DFT results

* YInTe2 (space group R-3m): HSE calculated least direct gap 1.43 eV, density 5.58 g/cm³, energy above competing phases 17 meV/atom
* orthorhombic MnSiB (space group Cmcm, no. 63): r²SCAN shear modulus 134 GPa, Young's modulus 320 GPa
* tetragonal RbCrTe (space group P4/nmm, no. 129): r²SCAN+rVV10 net magnetic moment 0.0 μB/atom
* trigonal K2Sr2Co2O7 (space group P-31m, no. 162): r²SCAN+U formation energy -1.8 eV/atom
* hexagonal KNa2Hg3Sb3 (space group P-62m, no. 189): HSEsol formation energy -0.3 eV/atom
* SrIr2S4 (space group Fd-3m): r²SCAN calculated least direct gap 1.71 eV
* trigonal Co3ZnH (space group P3m1, no. 156): GGA-PBEsol density 8.83 g/cm³, states at Fermi level 0.49 per eV per atom
* tetragonal TaWS (space group P4/nmm, no. 129): GGA-PBE formation energy -0.4 eV/atom
* tetragonal NaZnP (space group P4/nmm, no. 129): an optimally tuned hybrid (PBE-based, with a spin-orbit correction) calculated excess of the least direct gap over the band gap, by the optimally tuned hybrid 0.00 eV
* tetragonal CaNi2Si2 (space group I4/mmm, no. 139): r²SCAN density 4.69 g/cm³, energy above competing phases -44 meV/atom, cohesive energy 4.80 eV/atom, states at Fermi level 0.54 per eV per atom
* defect stannite CdIn2Te4: HSEsol volume 34 Å³/atom; vs measured: CdIn2Te4 (I-4): volume = 34.10 Å³/atom (diffraction)
* tetragonal KMnSb (space group P4/nmm, no. 129): GGA-PBE formation energy -0.2 eV/atom
* triclinic KMnH2F6 (space group P-1, no. 2): r²SCAN+rVV10 formation energy -2.5 eV/atom
* Sr6Sb3P (space group R-3c): r²SCAN+rVV10 formation energy -1.2 eV/atom
* orthorhombic FeTa2O6 (space group Immm, no. 71): GGA-PBE density 7.66 g/cm³, energy above competing phases 82 meV/atom, cohesive energy 6.81 eV/atom; vs measured: FeTa2O6 (tapiolite, P42/mnm): density = 7.9 g/cm³
* cubic MgPd2Sn (space group Fm-3m, no. 225): GGA-PBE bulk modulus 113 GPa
* tetragonal WNCl3 (space group P42nm, no. 102): rev-vdW-DF2 volume 23 Å³/atom
* RbVP2S7 (space group C2): r²SCAN calculated least direct gap 0.95 eV
* Gd3GaN (space group Pm-3m): r²SCAN largest atomic moment 7.00 μB, magnetisation 2.30 T, size of the spin polarisation at Fermi level 42 %, lead of parallel spins over the best other order 12 meV per magnetic atom
* cubic LiCu3HfSe4 (space group P-43m, no. 215): r²SCAN with spin-orbit coupling split-off energy of the valence edge in r2SCAN 0.032 eV, spin splitting at the valence edge in r2SCAN 0.000 meV, spin splitting at the conduction edge in r2SCAN 0.000 meV, Rashba coefficient of the conduction edge in r2SCAN 0.00 eV Å, valley splitting of the valence edge in r2SCAN 0.000 meV
* monoclinic YWO4Br (space group C2/m, no. 12): r²SCAN density 5.52 g/cm³, energy above competing phases 5 meV/atom, cohesive energy 6.28 eV/atom
* trigonal Sm2ZrN3 (space group P-3m1, no. 164): GGA-PBE formation energy -1.6 eV/atom
* orthorhombic GaCrWO6 (space group Pbcn, no. 60): r²SCAN+U density 7.23 g/cm³, energy above competing phases 28 meV/atom
* Mn2Rh4PtAlB2 (space group P4/mbm), no spin: r²SCAN formation energy -0.1 eV/atom